Computed values

We ran r2SCAN meta-GGA on Fe6Si2H (Fm-3m) and found that its incompressibility is 169 GPa.
When SrCl₂(110) on top of ZnAl₂S₄(100), lattice match 2 is calculated with r²SCAN+rVV10 with HSE06 band edges, the valence-band offset (film minus the substrate) is -0.992 eV and the conduction-band offset (film minus the substrate) is 2.24 eV.
We ran r2SCAN meta-GGA on ZnSbP (P41212) and found that its calculated density is 4.77 g/cm3, its formation energy ΔEcp relative to the most competing phases is 50 meV atom⁻¹ and its cohesive energy of the solid is 2.63 eV per atom.
When PtRu on amorphous SiO2 is calculated with r²SCAN with HSE06 band edges (remark: a learned potential made the glass; doubtful), the ΦBp is 4.31 eV.
We ran r²SCAN+rVV10 with HSE06 band edges on the 2D heterostructure WS₂/MoSSe (remark: this method failed a lab check: barrier for holes) and found that its valence-band offset (bottom layer minus the top layer) is 0.244 eV.
We ran r²SCAN+rVV10 on the Zr₂InN(0001)/MgSb₂O₆(001) interface and found that its shortest film–substrate distance is 2.05 Å and its interface dipole Δ is -0.658 eV.
When the Mo(111)/hexagonal BN(0001) interface is calculated with r²SCAN+rVV10 (remark: this method failed a lab check: work of separation), the work per unit area to separate the interface into two free surfaces is 0.445 J/m².
We ran r2SCAN meta-GGA on the lanthanum nickel carbide LaNiC₂ (Amm2, #38) and found that its net magnetic moment μ is 0.00 μ_B/atom.
When Fm-3m LiF(100) on I4/mmm Ba2SnO4(001), fit 2 is calculated with r²SCAN+rVV10, the work per unit area to separate the interface into two free surfaces is 0.499 J/m², the shortest film–substrate distance is 1.91 Å and the interface dipole Δ is 0.699 eV.
We ran r²SCAN+rVV10 with HSE06 band edges on LiAlGe(100) on top of Si(100) and found that its valence-band offset (film minus the substrate) is 0.737 eV and its conduction-band offset (film minus the substrate) is -0.0539 eV.
We ran r²SCAN+rVV10 on the CuAl₂(211)/GaP(110) interface, lattice match 2 (remark: this method failed a lab check: work of separation) and found that its work per unit area to separate the interface into two free surfaces is 1.37 J/m².
We ran r²SCAN+rVV10 with HSE06 band edges on rhombohedral Al₂O₃(011̄2) on top of InGaZnO₄(112̄0) and found that its valence-band offset (film minus the substrate) is -0.816 eV and its conduction-band offset (film minus the substrate) is 4.39 eV. Experiment gives the interface of InGaZnO4 with Al2O3 a valence band offset of 0.95 eV (InGaZnO4's edge is the higher, film) and a conduction band offset of 2.35 eV (Al2O3's edge is the higher, film).
When the RuO₂(101)/MnPt(101) interface is calculated with r²SCAN+rVV10, the work per unit area to separate the interface into two free surfaces is 2.64 J/m², the shortest film–substrate distance is 1.93 Å and the contact potential difference (CPD) is 0.239 eV.
We ran r²SCAN+rVV10 on the CuBr(110)/Ga₂AsP(100) [zincblende (110)] interface and found that its work per unit area to separate the interface into two free surfaces is 1.14 J/m², its shortest film–substrate distance is 2.17 Å and its interface dipole Δ is -0.0243 eV.
When intermetallic W₉Re (P1̄, #2) is calculated with r2SCAN meta-GGA, the V/N is 15.8 Å³/atom.
We ran r2SCAN meta-GGA on CaBe2Ge2-type YIr₂Si₂ and found that its V/N is 16.6 Å³/atom. Experimentally, it has a volume of 16.12 Å³/atom (293 K, diffraction).